DFT results

gallium(II) sulfide (GaS) (R-3m, #166), pressurized to 1 GPa; rev-vdW-DF2; mean atomic volume: 21 Å³ per atom [measured: GaS (P63/mmc) at ambient pressure: volume 21.57 Å³/atom (diffraction)]
Ti₂Co₃Al (R-3m, #166); BEEF-vdW; bulk modulus: 175 GPa
Mg2Be3S4Se (Imm2); HSE; calculated smallest direct gap: 3.597 eV
HgCd₄S₂Te₃ (R3m, #160); PET-OMAD-S (machine-learned potential); enthalpy of formation: -0.4 eV per atom
CaLaIr4As4 (P4/mmm), +1.5% biaxial strain in the (001) plane; PET-MAD-S 1.6 (machine-learned potential); mean atomic volume: 19 Å³ per atom
Ba₂PtCu (P2₁/m, #11); r²SCAN; ρ: 7.179 g cm⁻³; mean NN distance: 2.926 Å; lattice constant a: 6.438 Å; length of lattice vector b: 4.530 Å; c lattice constant: 9.043 Å; conventional-cell β: 110.7 deg
L11 PtCu, (10-10)-plane biaxial strain: -1.6%; OFR2; calculated bandgap energy: 0.0 eV
TiMo2Al2 (P4/mbm); HSE; enthalpy of formation: -0.3 eV per atom
CsAuBr2 (P4/nmm); optB88-vdW; enthalpy of formation: -1.1 eV per atom
demicheleite-(Cl) (BiSCl) (Pnma); rev-vdW-DF2; hole eff. mass (directional harmonic avg.): 0.748 m_e
Cd₂ZnS₂Se (P3m1, #156), pressurized to 4.5 GPa; GW (G0W0 from LDA); calculated smallest direct gap: 1.212 eV
CaAg6Ge2 (P4/mmm), +2% biaxial strain in the (001) plane, other dimensions held; SOGGA; density of states within about 0.2 eV of the Fermi energy: 0.277 states/eV per atom; strain energy Es: 7.689 meV atom⁻¹; average in-plane normal stress (+ tensile, − compressive): 3.379 GPa
NaGdRuH₆ (F-43m, #216); r²SCAN (remark: doubtful); hole eff. mass (directional harmonic avg.): 6.209 m_e
ZrRuSi (P-62m, #189); GGA-PBEsol; density of states within about 0.2 eV of the Fermi energy: 0.463 states/eV per atom
CoNi₃Se₄ (P-43m, #215); HSE (remark: doubtful); calculated bandgap energy: 0.0 eV
Sn₅S₂SeTe₂ (R-3m, #166), pressurized to 4 GPa; SevenNet-0 (machine-learned potential); mean atomic volume: 26 Å³ per atom
Sc₃BiO (Pm-3m, #221); GGA-PBEsol (remark: without LO-TO splitting); ω_max(Γ): 409 1/cm
Mg₅Pt₆Al (Immm, #71); r2SCAN+rVV10; mean atomic volume: 15 Å³ per atom
HfMoSi (P-62m, #189); optPBE-vdW; mean atomic volume: 17 Å³ per atom
BaCaHf₂O₆ (Pmm2, #25); mBJ (remark: doubtful); hole eff. mass (directional harmonic avg.): 1.855 m_e
Zr₃PdNiCuAl₃ (P-6, #174), (11-20)-plane biaxial strain: +0.75%; GGA-PBEsol; density of states within about 0.2 eV of the Fermi energy: 0.614 states/eV per atom; strain energy Es: 1.304 meV atom⁻¹; average in-plane normal stress (+ tensile, − compressive): 1.595 GPa
Co6HfTaTiSi6 (Fmm2), at 10 GPa; PET-OMat-S (machine-learned potential); mean atomic volume: 12 Å³ per atom
V₃Mn₅Co₃Zn (P3m1, #156); PBEsol+DMFT; largest paramagnetic-state d-shell local moment at long times: 0.622 μB; largest instantaneous d-shell moment m_inst: 2.096 μB; effective mass enhancement: 1.526
Ti₆W₅Co (Immm, #71); r²SCAN; ρ: 11.31 g cm⁻³; mean NN distance: 2.650 Å; lattice constant a: 4.483 Å; length of lattice vector b: 6.434 Å; c lattice constant: 12.88 Å; ⟨d⟩ from the Co site to its 8 NNs: 2.652 Å
CuMgAlSe3 (Cm); LDA (remark: doubtful: it includes the strain energy of another functional's geometry); enthalpy of formation: -0.8 eV per atom
HfZrGeO6 (P3m1); r²SCAN; ρ: 7.898 g cm⁻³; mean NN distance: 2.087 Å; lattice constant a: 3.538 Å; c lattice constant: 8.503 Å; ⟨d⟩ from the Ge site to its 8 NNs: 2.087 Å
B4NP2As (Pm); GGA-PBEsol; mean atomic volume: 11 Å³ per atom
LuScC₃N₆ (R3, #146); HSE; calculated smallest direct gap: 4.596 eV; median optical excitation energy: 8.234 eV
TiWCSi (R3m), +2.4% biaxial strain in the (0001) plane, other dimensions held; r²SCAN; density of states within about 0.2 eV of the Fermi energy: 0.651 states/eV per atom; mean Fermi speed: 3.646 10⁵ m/s; strain energy Es: 16.38 meV atom⁻¹; average in-plane normal stress (+ tensile, − compressive): 8.256 GPa
ZrGe4SiN8 (I-4); HSE; calculated bandgap energy: 3.3 eV
Ba₂MnP₂O₈ (C2/m, #12), (001)-plane biaxial strain: +0.8%; r²SCAN; mean atomic volume: 17 Å³ per atom [measured: unstrained Ba2MnP2O8 (P21/c): volume 14.89 Å³/atom (diffraction)]
ScIrCo₂ (P4/mmm, #123); GGA-PBEsol; enthalpy of formation: -0.2 eV per atom